When In$_3$GaAl$_3$As$_7$ (R3m, #160) is calculated with MACE-MPA-0 (machine-learned potential), the Hill shear modulus is 25.16 GPa, the Young's modulus (Voigt–Reuss–Hill average) is 66.37 GPa, the elastic stiffness constant C$_{11}$ is 103.5 GPa, the elastic stiffness constant C$_{12}$ is 43.66 GPa, the elastic stiffness constant C$_{13}$ is 35.34 GPa and the elastic stiffness constant C$_{33}$ is 113.9 GPa.
When ordered Sc$_{0.25}$Al$_{0.75}$N (Pm$\bar{3}$m, #221) is calculated with PET-OMAD-S (machine-learned potential), the Hill shear modulus is 196.8 GPa, the Young's modulus (Voigt–Reuss–Hill average) is 467.0 GPa, the elastic stiffness constant C$_{11}$ is 442.8 GPa, the elastic stiffness constant C$_{12}$ is 151.2 GPa, the elastic stiffness constant C$_{44}$ is 240.5 GPa and the Hill-averaged Poisson ratio is 0.187.
When unstrained CaTiO3 (Pnma) is measured, the shear modulus is 106 GPa (ultrasonic interferometry). When CaTiO3 (Pm-3m) (on the lattice of SrTiO3) is calculated with PBE, the Hill shear modulus is 93.06 GPa, the Young's modulus (Voigt–Reuss–Hill average) is 230.5 GPa, the elastic stiffness constant C$_{11}$ is 275.4 GPa, the elastic stiffness constant C$_{12}$ is 82.50 GPa and the elastic stiffness constant C$_{44}$ is 90.87 GPa.
When Al$_2$PBi (P3m1, #156) is calculated with PBEsol, the Hill shear modulus is 26.54 GPa, the Young's modulus (Voigt–Reuss–Hill average) is 68.79 GPa, the elastic stiffness constant C$_{11}$ is 91.66 GPa, the elastic stiffness constant C$_{12}$ is 40.16 GPa, the elastic stiffness constant C$_{13}$ is 31.32 GPa and the elastic stiffness constant C$_{33}$ is 118.1 GPa.
When CdMg$_4$SeTe$_4$ (R$\bar{3}$m, #166) is calculated with MACE-MPA-0 (machine-learned potential), the Hill shear modulus is 21.81 GPa, the Young's modulus (Voigt–Reuss–Hill average) is 56.22 GPa, the elastic stiffness constant C$_{11}$ is 73.18 GPa, the elastic stiffness constant C$_{12}$ is 28.98 GPa, the elastic stiffness constant C$_{13}$ is 29.03 GPa and the elastic stiffness constant C$_{33}$ is 79.38 GPa.
We ran SevenNet-l3i5 (machine-learned potential) on ordered AlP$_{0.5}$As$_{0.5}$ (F$\bar{4}$3m, #216) and found that its Hill shear modulus is 35.60 GPa, its Young's modulus (Voigt–Reuss–Hill average) is 92.64 GPa, its maximum zone-centre phonon frequency ω$_{max}$ of the modelled cell is 396.2 cm-1 and its energy relative to the P$\bar{4}$m2 ordering is 1.786 meV/atom.
We ran MACE-MPA-0 (machine-learned potential) on cubic Pt$_3$Al and found that its Hill shear modulus is 86.42 GPa, its Young's modulus (Voigt–Reuss–Hill average) is 230.8 GPa, its elastic stiffness constant C$_{11}$ is 308.3 GPa, its elastic stiffness constant C$_{12}$ is 196.2 GPa, its elastic stiffness constant C$_{44}$ is 115.5 GPa and its Hill-averaged Poisson ratio is 0.335.
When Nb$_2$AuCuSi$_4$ (P$\bar{4}$m2, #115) is calculated with PET-MAD-S 1.6 (machine-learned potential), the Hill shear modulus is 81.06 GPa, the Young's modulus (Voigt–Reuss–Hill average) is 205.2 GPa, the elastic stiffness constant C$_{11}$ is 244.2 GPa, the elastic stiffness constant C$_{12}$ is 136.7 GPa, the elastic stiffness constant C$_{13}$ is 86.41 GPa and the elastic stiffness constant C$_{33}$ is 218.3 GPa.
When CoCuIn$_2$ (P4/mmm, #123) is calculated with SevenNet-0 (machine-learned potential) (remark: not the ground state; doubtful: it relaxed to a cell whose proportions differ from the given one's by over 8%), the Hill shear modulus is 18.33 GPa, the Young's modulus (Voigt–Reuss–Hill average) is 52.13 GPa, the elastic stiffness constant C$_{11}$ is 123.0 GPa, the elastic stiffness constant C$_{12}$ is 108.5 GPa, the elastic stiffness constant C$_{13}$ is 104.7 GPa and the elastic stiffness constant C$_{33}$ is 125.6 GPa.
We ran PET-OMat-S (machine-learned potential) on B2 SiRu (on the lattice of AlRu) and found that its Hill shear modulus is 84.68 GPa, its Young's modulus (Voigt–Reuss–Hill average) is 220.2 GPa, its elastic stiffness constant C$_{11}$ is 391.3 GPa, its elastic stiffness constant C$_{12}$ is 79.88 GPa and its elastic stiffness constant C$_{44}$ is 54.93 GPa.
We ran SevenNet-l3i5 (machine-learned potential) on La$_2$RuAlO$_6$ (P4/mmm, #123) and found that its Hill shear modulus is 57.95 GPa, its Young's modulus (Voigt–Reuss–Hill average) is 157.8 GPa, its elastic stiffness constant C$_{11}$ is 247.6 GPa, its elastic stiffness constant C$_{12}$ is 146.3 GPa, its elastic stiffness constant C$_{13}$ is 151.3 GPa and its elastic stiffness constant C$_{33}$ is 334.1 GPa.
We ran MACE-MPA-0 (machine-learned potential) on InGa$_2$Al$_3$P$_6$ (Pm, #6) and found that its Hill shear modulus is 41.14 GPa, its Young's modulus (Voigt–Reuss–Hill average) is 106.5 GPa, its Hill-averaged Poisson ratio is 0.294, its empirical Vickers hardness estimate is 6.212 GPa, its aggregate compressional wave velocity V$_P$ is 6.522 km s⁻¹ and its isotropic aggregate V$_S$ is 3.522 km s⁻¹.
We ran MACE-MPA-0+D3(BJ) (machine-learned potential) on MgCdZnO$_3$ (Cm, #8) and found that its Hill shear modulus is 30.88 GPa and its Young's modulus (Voigt–Reuss–Hill average) is 84.75 GPa.
We ran PET-OMat-S (machine-learned potential) on ordered ZnS$_{0.5}$Se$_{0.5}$ (Cm, #8) and found that its Hill shear modulus is 30.38 GPa and its Young's modulus (Voigt–Reuss–Hill average) is 78.28 GPa.
Experimentally, TiO2 (P42/mnm) has a shear modulus of 112.4 GPa (rutile, ultrasonic), a Young's modulus of 293 GPa (rutile), a C11 of 271.43 GPa (rutile, single crystal, 298 K), a C12 of 175 GPa (single crystal, 300 K), a C13 of 149 GPa (rutile, single crystal, 293 K) and a C33 of 484 GPa (rutile, single crystal, 293 K). When rutile titanium(IV) oxide (P4$_2$/mnm, #136) is calculated with rigid-ion Morse (force field), the Hill shear modulus is 131.7 GPa, the Young's modulus (Voigt–Reuss–Hill average) is 330.9 GPa, the elastic stiffness constant C$_{11}$ is 348.0 GPa, the elastic stiffness constant C$_{12}$ is 160.3 GPa, the elastic stiffness constant C$_{13}$ is 144.8 GPa and the elastic stiffness constant C$_{33}$ is 456.6 GPa.
When ScTaC$_2$ (P6$_3$/mmc, #194) is calculated with PET-OMat-S (machine-learned potential), the Hill shear modulus is 120.8 GPa, the Young's modulus (Voigt–Reuss–Hill average) is 306.0 GPa, the elastic stiffness constant C$_{11}$ is 403.6 GPa, the elastic stiffness constant C$_{12}$ is 110.1 GPa, the elastic stiffness constant C$_{13}$ is 153.0 GPa and the elastic stiffness constant C$_{33}$ is 329.4 GPa.
We ran rev-vdW-DF2 on MoSSe (P3m1, #156) and found that its Hill shear modulus is 32.62 GPa, its Young's modulus (Voigt–Reuss–Hill average) is 80.49 GPa, its elastic stiffness constant C$_{11}$ is 180.0 GPa, its elastic stiffness constant C$_{12}$ is 8.48 GPa, its elastic stiffness constant C$_{13}$ is 29.58 GPa and its elastic stiffness constant C$_{33}$ is 43.37 GPa.
We ran WC on CaMg$_2$Bi$_2$ (P$\bar{3}$m1, #164) (on the lattice of CaMg2Sb2) and found that its Hill shear modulus is 27.41 GPa, its Young's modulus (Voigt–Reuss–Hill average) is 69.39 GPa, its elastic stiffness constant C$_{11}$ is 87.32 GPa, its elastic stiffness constant C$_{12}$ is 36.21 GPa and its elastic stiffness constant C$_{13}$ is 31.20 GPa.
We ran r2SCAN+D3(BJ) on wurtzite copper monoiodide and found that its Hill shear modulus is 15.45 GPa, its Young's modulus (Voigt–Reuss–Hill average) is 41.82 GPa, its elastic stiffness constant C$_{11}$ is 68.27 GPa, its elastic stiffness constant C$_{12}$ is 41.39 GPa and its elastic stiffness constant C$_{13}$ is 29.27 GPa.
We ran MACE-MPA-0 (machine-learned potential) on wurtzite MgS (P63mc) and found that its Hill shear modulus is 19.25 GPa, its Young's modulus (Voigt–Reuss–Hill average) is 51.69 GPa, its elastic stiffness constant C$_{11}$ is 81.80 GPa, its elastic stiffness constant C$_{12}$ is 46.29 GPa, its elastic stiffness constant C$_{13}$ is 40.11 GPa and its elastic stiffness constant C$_{33}$ is 76.49 GPa.
When ordered Ta$_{0.5}$Nb$_{0.5}$N (Imm2, #44) is calculated with PET-OMAD-S (machine-learned potential), the Hill shear modulus is 193.9 GPa, the Young's modulus (Voigt–Reuss–Hill average) is 479.9 GPa, the Hill-averaged Poisson ratio is 0.237, the aggregate compressional wave velocity V$_P$ is 6.923 km s⁻¹, the isotropic aggregate V$_S$ is 4.064 km s⁻¹ and the Debye temperature (elastic) is 609.2 K.
When Ba2 O6 Ru1 Sn1 (P4/mmm) is calculated with MACE-MPA-0 (machine-learned potential), the Hill shear modulus is 74.05 GPa, the Young's modulus (Voigt–Reuss–Hill average) is 189.2 GPa, the elastic stiffness constant C$_{11}$ is 231.5 GPa, the elastic stiffness constant C$_{12}$ is 99.17 GPa, the elastic stiffness constant C$_{13}$ is 95.97 GPa and the elastic stiffness constant C$_{33}$ is 231.5 GPa.
We ran PBE on niobium monoarsenide (I4$_1$md, #109) (on the lattice of NbP) (remark: doubtful) and found that its Hill shear modulus is 89.32 GPa, its Young's modulus (Voigt–Reuss–Hill average) is 239.1 GPa, its elastic stiffness constant C$_{11}$ is 368.9 GPa, its elastic stiffness constant C$_{12}$ is 232.8 GPa, its elastic stiffness constant C$_{13}$ is 194.5 GPa and its elastic stiffness constant C$_{33}$ is 279.2 GPa.
We ran PET-OMAD-S (machine-learned potential) on Sr$_2$Hg$_4$CdAl (R$\bar{3}$m, #166) and found that its Hill shear modulus is 6.80 GPa, its Young's modulus (Voigt–Reuss–Hill average) is 19.38 GPa, its elastic stiffness constant C$_{11}$ is 51.74 GPa, its elastic stiffness constant C$_{12}$ is 38.47 GPa, its elastic stiffness constant C$_{13}$ is 37.11 GPa and its elastic stiffness constant C$_{33}$ is 56.78 GPa.